Computed values

Compound, Symmetry, Method, Result, measured
B2 Be1 Ta1, Cmcm, DFT (r2SCAN), formation energy from the elements -0.53 eV per atom, -
SrPbFe2O6, Fm-3m, r²SCAN+rVV10, theoretical density 7.40 g/cm^3; formation energy with respect to competing phases 23 meV/atom; E_coh 5.08 eV per atom; total DOS at the Fermi energy 0.17 per eV per atom, -
FeNbSe2, P3m1, r²SCAN+rVV10, formation energy from the elements -0.53 eV per atom, -
MnClF, Pmn21, r²SCAN+U, maximum on-site magnetic moment 4.26 μB; μ0M 0.00 T; energetic preference for ferromagnetism over the lowest-lying alternative ordering -17 meV per magnetic atom, -
Cl1 Mo1 O4 Tm1, C2/m, DFT (r2SCAN), V/N 16.7 Å³ per atom, -
auricupride (Cu3Au), -, DFT (r2SCAN), theoretical electronic band gap 0.00 eV, "band gap = 0 eV (a metal, no gap)"
Co1 Hf3, I-42m, DFT (r2SCAN), maximum on-site magnetic moment 0.12 μB; μ0M 0.05 T; abs(P(EF)) 5 %; energetic preference for ferromagnetism over the lowest-lying alternative ordering 1 meV per magnetic atom, -
Cs1 Ga1 O2, I-42d, DFT (PBEsol), formation energy from the elements -1.84 eV per atom, -
Al1 Au2 Mn2, I4/mmm, DFT (r2SCAN), maximum on-site magnetic moment 3.95 μB; μ0M 0.00 T; abs(P(EF)) 0.0 %; energetic preference for ferromagnetism over the lowest-lying alternative ordering -286 meV per magnetic atom, -
Cl6 Lu2 Rb1, Fm-3m, DFT (r2SCAN), net magnetic moment μ 0.00 μB per atom, -
Eu2TeCl2, P-3m1, DFT (PBE), net magnetic moment μ 2.80 μB per atom, -
Cr1 H4 Ti1, R-3m, DFT (r2SCAN), maximum on-site magnetic moment 2.48 μB; μ0M 0.00 T; abs(P(EF)) 0.0 %; energetic preference for ferromagnetism over the lowest-lying alternative ordering -56 meV per magnetic atom, -
Ba1 Bi2 Zn1, I4/mmm, r²SCAN+rVV10, net magnetic moment μ 0.00 μB per atom, -
CsCl-type uranium monobismuthide, -, DFT (PBE), theoretical electronic band gap 0.00 eV, -
Al1 Zn3, R-3m, DFT (r2SCAN), V/N 14.8 Å³ per atom, -
B4 Mo1 V1, P6/mmm, DFT (r2SCAN), net magnetic moment μ 0.00 μB per atom, -
Al1 Ca1 Ir1 O5, C2/c, DFT (r2SCAN), theoretical density 5.86 g/cm^3; formation energy with respect to competing phases 34 meV/atom; E_coh 5.61 eV per atom, -
Mn1 O4 Rb3, P21/m, r²SCAN+U, formation energy from the elements -1.78 eV per atom, -
Ge4 K2 S5 Se4, P1, hybrid DFT (HSE06), theoretical electronic band gap 2.49 eV, -
HfO2 (hafnium(IV) oxide), Pca21, r²SCANh, theoretical smallest direct gap 6.10 eV; theoretical density 10.52 g/cm^3, "HfO2 (phase not stated): smallest direct gap = 5.9 eV, density = 10.2 g/cm³"
Ag2HgSnSe4, Pmn21, r²SCAN+rVV10, formation energy from the elements -0.26 eV per atom, -
Ir3 O7, Immm, DFT (r2SCAN), formation energy from the elements -0.76 eV per atom, -
Cd2P3I, C2/c, DFT (PBE), theoretical smallest direct gap 1.48 eV, Cd2P3I (Cc): band gap = 1.83 eV
H2TeO4, P21, r²SCAN+rVV10, theoretical density 4.96 g/cm^3; formation energy with respect to competing phases 6 meV/atom; E_coh 3.70 eV per atom, -